Calculated properties

r2SCAN+D3(BJ)-ATM predicts that C6H11AuCl2S3 (P2_12_12_1) (uniaxial strain ∥ [001]: +1%) has an orientationally averaged effective hole mass (harmonic average) of 4.926 m_e.
evGW0@r2SCAN predicts that S (Pnnm) (+3% biaxial strain in the (001) plane, other dimensions held) has a theoretical minimum direct band gap of 4.264 eV.
SevenNet-l3i5 (machine-learned potential) predicts that CrCo2CuN (P4/mmm) has a modulus of rigidity (Hill average) of 77.31 GPa, a modulus of elasticity (Hill average) of 208.6 GPa, a C11 of 386.3 GPa, a C12 of 168.4 GPa, a C13 of 122.5 GPa and a C33 of 476.4 GPa.
PBEsol predicts that Tl2SCl4Br2 (I4/mmm) has a theoretical minimum direct band gap of 1.894 eV.
PET-OMat-S (machine-learned potential) gives NiO (R-3m) (uniaxial strain ∥ [1-100]: +0.75%) an elastic strain energy of 0.326 meV/atom and an applied uniaxial stress (σ > 0 for tension) of 1.561 GPa.
As measured, unstrained PbCsBr3 (Pnma) has a volume of 39.66 Å³/atom (293 K, diffraction). r2SCAN predicts that beta-PbCsBr3 (uniaxial strain ∥ [100]: -2%) has a mean atomic volume of 40.5 Å^3/atom.
PBEsol predicts that Ga2Au2LaMg2 (R-3m) (keeping the Mg2HfAu2Ga2 lattice) has an electronic density of states near the Fermi level (within about 0.2 eV) of 0.554 states/eV per atom.
HSE06 predicts that IrCo2TiSi5 (P3m1) ((0001) plane strained biaxially by +0.5%) has a theoretical VBM–CBM gap of 0.00 eV.
PBEsol+SOC predicts that MnYCsCl6 (P312) has a net spin moment of 0.56 μB/atom.
SevenNet-l3i5 (machine-learned potential) predicts that Fe4MnV5 (P4/mmm) has a B0 of 196 GPa.
PBEsol predicts that Ni2KSb2P2 (Immm) (strained +3% in shear between [010] and [001]) has a theoretical VBM–CBM gap of 0.00 eV.
LDA (VWN) gives PbCu4SiS4Se2 (Cm) ((001) plane strained biaxially by -3.6%) an electronic density of states near the Fermi level (within about 0.4 eV) of 0.336 states/eV per atom.
MACE-MPA-0 (machine-learned potential) predicts that Ir4MnCe2As3 (P-4m2) (remark: not the ground state; without LO-TO splitting) has a top zone-centre optical mode of 255 cm-1.
HSE06+D3(BJ) gives PtHf3Se8 (P-1) (P-1 site ordering) a theoretical VBM–CBM gap of 0.79 eV.
PBEsol gives AgCrNb2 (P4/mmm) an electronic density of states near the Fermi level (within about 0.2 eV) of 1.043 states/eV per atom and an avg. Fermi velocity vF of 2.607 10⁵ m/s.
PBEsol predicts that ordered HfSi2.5Ge1.5C2 (R3m) (at 1 GPa) has a mean atomic volume of 15.1 Å^3/atom.